Calculated properties

Compound, Symmetry, System, Functional, Remark, Cell volume per atom [Å³/atom], measured
PtPdNi2Ge4, Pm, -, SevenNet-0 (machine-learned potential), -, 15.1, -
NbW2MoS8, Pmm2, +3% biaxial strain in the (010) plane, DFT (LDA), -, 18.0, -
TaPtS4, P2/m, at 1.5 GPa, r2SCAN+D3(BJ), -, 19.1, -
AlBiO3, R-3, -1.2% biaxial strain in the (0001) plane, PBEsol+D3, doubtful: it relaxed to a cell whose proportions differ from the given one's by over 8%, 13.2, -
Ti2Ni, Fd-3m, +1.2% uniaxial strain along [001], PET-MAD-S 1.6 (machine-learned potential), -, 14.8, unstrained Ti2Ni (Fd-3m): volume = 15.11 Å³/atom (diffraction)
ruthenium diselenide (RuSe2), Pnnm, -0.8% uniaxial strain along [010], DFT-PBEsol, -, 17.9, unstrained RuSe2 (Pa-3): volume = 17.42 Å³/atom (diffraction)
Mg8Mn2Zn3C4, Cmmm, -, DFT-PBE, -, 14.2, -
Ge2SeTe, Cm, -0.75% uniaxial strain along [010], SevenNet-0 (machine-learned potential), -, 26.8, -
ThCr2Si2-type LaCo2P2, -, +2% biaxial strain in the (110) plane, DFT-PBEsol, -, 15.7, -
MgGeNP, P3m1, +2% uniaxial strain along [11-20], PET-OMAD-S+D3(BJ) (machine-learned potential), -, 16.4, -
NbTi3Si4, Pmmm, +1.2% biaxial strain in the (001) plane, PET-OMat-S (machine-learned potential), -, 15.3, -
CsTiSSe, Pmm2, -, DFT-PBE, -, 34.0, -
ordered Si0.5Sn0.5, Cm, -, DFT-PBE, -, 27.7, -
Ba2CaAs2, Cmc2_1, +3.6% biaxial strain in the (001) plane, DFT-PBEsol, -, 35.6, -
SnHfGe2, P-4m2, -, LAK, -, 30.7, -
L10 NiCu, P4/mmm, -, SevenNet-l3i5 (machine-learned potential), -, 11.2, -